Simulation summary

## ordered GaTe₀.₂₅Se₀.₅S₀.₂₅ (P3m1, No. 156)
LDA results
direction-averaged hole mass m_h (harmonic mean): 0.215 m0

## Sr₂TiSnO₆ (I4/m, No. 87), +1.6% uniaxial strain along [100]
MACE-MPA-0 (machine-learned potential) results
remark: without LO-TO splitting
highest Γ-point phonon frequency: 737 cm-1

## ordered AlP₀.₂₅As₀.₇₅ (Pmm2, No. 25), +0.75% biaxial strain in the (001) plane
GFN1-xTB (tight binding) results
V/N: 22 Å^3/atom

## Ga₃As₂Sb (P3m1, No. 156)
SevenNet-l3i5 (machine-learned potential) results
C44: 23.13 GPa
Poisson's ratio (Hill): 0.291
Vickers hardness H_V from an empirical formula: 3.848 GPa
polycrystalline P-wave velocity: 4.077 km/s
polycrystalline shear wave velocity: 2.215 km/s
θ_D from elastic constants: 249.6 K

## SnMoTe₄ (P2/m, No. 10)
r2SCAN results
remark: doubtful: it includes the strain energy of another functional's geometry
formation enthalpy: -0.1 eV atom⁻¹

## CaAgCoAs2 (I-4m2), -1.5% biaxial strain in the (001) plane, other dimensions held
r2SCAN results
magnetic moment per atom: 0.0 μB per atom

## In₄Al₂As₃Sb₃ (P3m1, No. 156)
PBE+D3 results
formation enthalpy: -0.2 eV atom⁻¹

## tungsten trisulfide (P4̄2₁m, No. 113)
SevenNet-l3i5 (machine-learned potential) results
remark: doubtful: it includes the strain energy of another functional's geometry
relative total energy (P4/nmm phase taken as zero): -173.9 meV/atom

## L12 FeCu3 (Pm-3m)
optB88-vdW results
remark: not the ground state
electronic DOS in a window of about ±0.2 eV centered on the Fermi energy: 1.486 states/eV per atom
Fermi velocity averaged over the Fermi surface: 1.646 10⁵ m/s
near-E_F spin polarization: -85.56 %
max. atomic spin moment m_s: 2.548 μ_B

## Cu₃SbSe₄ (I4̄2m, No. 121), +3% biaxial strain in the (001) plane
r2SCAN results
calculated bandgap energy: 0.0 eV
experimental value: unstrained Cu3SbSe4 (I-42m): band gap 0.31 eV (298 K)

## zirconium diselenide (P2₁/c, No. 14)
PBE+D3(BJ) results
calculated direct gap E_g,dir: 0.623 eV
experimental value: ZrSe2 (P-3m1): smallest direct gap 1.61 eV

## MgCdSSe (P3m1), +2.4% uniaxial strain along [11-20]
PBEsol results
a: 4.162 Å
unit cell dimension c: 6.694 Å
mass per unit volume: 4.027 g/cc
mean distance to the closest neighbouring atom: 2.498 Å
shortest center-to-vertex distance in the S coordination polyhedron: 2.447 Å
distance from sulfur to the furthest atom in its first coordination sphere: 2.552 Å

## PtTe (R3̄m, No. 166), +2% biaxial strain in the (0001) plane, other dimensions held
PBE+D3(BJ) results
electronic DOS in a window of about ±0.2 eV centered on the Fermi energy: 0.478 states/eV per atom
Fermi velocity averaged over the Fermi surface: 7.964 10⁵ m/s
total energy per atom referenced to zero strain: 11.21 meV/atom
average of the two in-plane principal stresses (tension taken as positive): 4.166 GPa

## In6N5P (Cm)
SevenNet-0 (machine-learned potential) results
min. optical phonon freq. at Γ (imag. as negative): 43.09 cm-1

## SrHfO3 (Cmcm)
PBEsol results
calculated direct gap E_g,dir: 4.083 eV
experimental value: SrHfO3 (Pnma): band gap 6.1 eV (film, spectroscopic ellipsometry)

## Er (Fm-3m), +0.8% uniaxial strain along [001]
MACE-MPA-0 (machine-learned potential) results
total energy per atom referenced to zero strain: 0.273 meV/atom
uniaxial tensile stress (negative in compression): 0.353 GPa